Calculated properties

PBE gives TaHfCN (R3m) a crystallographic density D_x of 13.87 g/cc, a mean NN distance of 2.238 Å, an a of 3.190 Å, a c-axis length of 15.71 Å and a mean separation ⟨d⟩ between tantalum and its 6 closest neighbors of 2.243 Å. PBE+D3(BJ) predicts that WS₂ (P6₃/mmc) has a hole conductivity effective mass (directional harmonic mean) of 0.632 m₀. Experimentally, WS2 (single layer, P63/mmc) has a hole mass of 0.39 m_e (monolayer, film, 300 K, parabolic fit of ARPES bands). PBE+D3(BJ) gives ordered PtS₀.₇₅SeTe₀.₂₅ (P3m1) a formation energy from the elements of 0.03 eV atom⁻¹. HSE06@PBE predicts that ferroelectric TaLiO₃ (R3c) has a calculated band-gap energy of 5.65 eV. Experimentally, it has a band gap of 4.7 eV.